Simulation summary

According to LDA (VWN), Ga2AlN3 (space group P3m1) has a hole effective mass (harmonic mean over directions) of 0.495 m0.
According to DFT (PBEsol), MnSO4 (space group Cmcm) (no spin) has an atomic volume of 10 Å³ per atom. In experiments on MnSO4 (Cmcm), the volume is 12.09 Å³/atom (diffraction).